DFT results

Within r2SCAN meta-GGA, triclinic NaW5ReAsTe7 [P1] is found to have a net magnetization of 0.00 μ_B/atom.
Within r2SCAN meta-GGA, orthorhombic RhIrSb (103) [Pnma] is found to have an electron work function of 4.72 eV.
monoclinic CuGaSi2O6 [C2/c] was studied in r2SCAN meta-GGA, where its volume equals 13.5 Å^3/atom.
monoclinic Ru4TeSe7 [P2_1] was studied in r²SCAN+rVV10, where its shear modulus G equals 101 GPa and its Young's modulus equals 247 GPa.
Within r²SCAN+rVV10, monoclinic SrSnSe2 [C2/m] is found to have a volume of 29.0 Å^3/atom.
Within r²SCAN+rVV10, tetragonal Cs4Ca3I10 [I4/mmm] is found to have a volume of 47.2 Å^3/atom.
tetragonal NbNi4As2 (221) [P4_2/mnm] (ISPIN = 1) was studied in r2SCAN meta-GGA, where its E_surf equals 1.57 J/m².
Zr2InC MAX phase (10-11) [P6_3/mmc] was studied in r2SCAN meta-GGA, where its E_surf equals 1.89 J/m².
Within HSE06 hybrid DFT, cubic SnSi2N4 [Fd-3m] is found to have a computed minimum direct band gap of 4.00 eV.
rhombohedral BeIn15As15S [R3m] was studied in HSEsol, where its computed band-gap energy equals 0.60 eV.
orthorhombic manganese diboride (MnB2) [Pnma] was studied in r2SCAN meta-GGA, where its crystallographic density Dx equals 5.69 g cm⁻³, its ΔE vs. competing phases equals 179 meV atom⁻¹, its cohesive energy Ec equals 5.36 eV per atom and its total DOS at the Fermi energy equals 0.13 per eV per atom. In experiments on MnB2 (hexagonal, P6/mmm), the density is 5.3 g/cm³ (298 K).
triclinic Ca16Ti15TeO48 [P1] was studied in r²SCANh, where its crystallographic density Dx equals 4.15 g cm⁻³.
Within r2SCAN meta-GGA, hexagonal Sc2MnAl3 [P6_3/mmc] is found to have a shear modulus G of 76 GPa and a Young's modulus of 178 GPa.
monoclinic InGaTe3 (010) [Cc] was studied in r²SCAN+rVV10, where its E_surf equals 0.40 J/m².
tetragonal CdZnGe2P4 [I-4] was studied in DD-RSH-CAM with spin-orbit coupling, where its computed band-gap energy equals 1.90 eV.
Within r2SCAN meta-GGA, cubic CsK7 (110) [Fm-3m] is found to have an electron work function of 2.24 eV.
magnesium monoxide (MgO) was studied in a search for surface states (r²SCAN), where its computed energy range of the band gap covered by surface states equals 1.35 eV, its computed extent of occupied surface states into the band gap equals 0.00 eV and its computed extension of empty surface states into the gap from the conduction band edge equals 1.35 eV.
tetragonal LiNd5S8 [I-4] was studied in r2SCAN meta-GGA, where its crystallographic density Dx equals 5.21 g cm⁻³ and its ΔE vs. competing phases equals 13 meV atom⁻¹.
tetragonal Hf2Sb [I4/mmm] was studied in DFT (PBEsol), where its ΔHf equals -0.49 eV per atom.
Within r2SCAN meta-GGA, tetragonal Mn2Co2RhSb2 [P-4m2] is found to have a volume of 15.8 Å^3/atom.
La4Bi2O [I4/mmm] was studied in r²SCAN+rVV10, where its ΔHf equals -1.61 eV per atom.
Within r2SCAN meta-GGA, orthorhombic Ba3Co4Al17 [Cmmm] is found to have a crystallographic density Dx of 4.01 g cm⁻³, a ΔE vs. competing phases of 30 meV atom⁻¹, a cohesive energy Ec of 3.96 eV per atom and a total DOS at the Fermi energy of 0.26 per eV per atom.
monoclinic Ir4Si3Te (100) [P2_1/c] was studied in r2SCAN meta-GGA, where its electron work function equals 4.47 eV.
Rh2SiAs [Pmn21] was studied in r2SCAN meta-GGA, where its ΔHf equals -0.71 eV per atom.
monoclinic LiHTeO4 [Pc] was studied in r²SCAN+D4, where its incompressibility equals 49 GPa.
Within r2SCAN meta-GGA, L12 ZrRh3 (110) is found to have an electron work function of 4.19 eV.
orthorhombic BaInI3 [Pnma] was studied in HSE06 hybrid DFT, where its computed band-gap energy equals 2.61 eV.
Within r2SCAN meta-GGA, orthorhombic LaRu2SnN (112) [Cmcm] is found to have an electron work function of 3.68 eV.
tetragonal praseodymium oxytelluride (Pr2O2Te) [I4/mmm] was studied in r2SCAN meta-GGA, where its volume equals 21.9 Å^3/atom. When it is measured, the volume is 21.16 Å³/atom (diffraction).
Within r2SCAN meta-GGA, rhombohedral Zr3Sn2C2 [R-3m] is found to have a volume of 17.7 Å^3/atom.
As_Se in orthorhombic Zn2Al2Se5 [Cmc2_1] was studied in r²SCAN, against HSE06's band edges, where its depth of the defect's deepest level from the nearer band edge equals 0.59 eV, its energy of the defect's acceptor level (E_VBM = 0) equals 0.59 eV, its classical energy barrier to non-radiative capture at the defect equals 1.99 eV and its acceptor-related photoluminescence band maximum ħω_max equals 1.76 eV.
monoclinic Hg3Cd8TcTe8Se4 [Cm] was studied in r²SCAN+rVV10, where its ΔHf equals -0.36 eV per atom.